Calculated properties

Task: estimate the LDA result for Fe2SiO4 (I-42m) (remark: not the ground state).
Answer: D(E) averaged from about 0.2 eV below to about 0.2 eV above E_F 0.731 states/eV per atom, spin polarization near E_F -81.05 % and maximum local spin moment 3.475 Bohr magnetons
When Fe2SiO4 (olivine, Pnma) is measured, the ordered moment is 4.27 μB (for Fe, 40 K, neutron powder diffraction).

Q: What does PBEsol give for Zn3PBi (Pmm2) (+0.8% biaxial strain in the (001) plane)?
A: The D(E) averaged from about 0.2 eV below to about 0.2 eV above E_F is 0.241 states/eV per atom, the energy relative to the unstrained structure is 0.386 meV/atom and the average of the two in-plane principal stresses (tension taken as positive) is 0.407 GPa.